Computed values

| Formula | Space group | System | measured | Method | Remark | Result |
|---|---|---|---|---|---|---|
| monoclinic Ta2O5 | C2/m | - | Ta2O5 (Amm2): band gap 4.0 eV (powder, diffuse reflectance) | HSE | doubtful: a label or description may not fit the structure that was computed | calculated smallest direct gap 4.815 eV |
| half-Heusler LiCdSb | - | - | - | LDA | - | calculated smallest direct gap 0.365 eV |
| orthorhombic PbCd4Se5 | Imm2 | shear strain of +5.4% between the [100] and [010] directions | - | HSE | - | calculated smallest direct gap 2.156 eV; energy relative to the unstrained cell 2.041 meV/atom; shear stress 0.393 GPa |
| monoclinic Sc4InAlN6 | C2/m | - | - | r²SCAN | - | calculated smallest direct gap 2.069 eV |
| rhombohedral NaLaSSe | R3m | - | - | r2SCANh | - | calculated smallest direct gap 3.736 eV |
| tetragonal Zr2Pt2GaSb | I-42d | uniaxial [110] strain of +0.8% | - | AM05 | - | calculated smallest direct gap 1.034 eV |
| cubic LiScAuTl | F-43m | - | - | GGA-PBEsol | - | calculated smallest direct gap 0.971 eV |
| orthorhombic Al4As3Bi | Amm2 | - | - | vdW-DF-cx | - | calculated smallest direct gap 0.238 eV |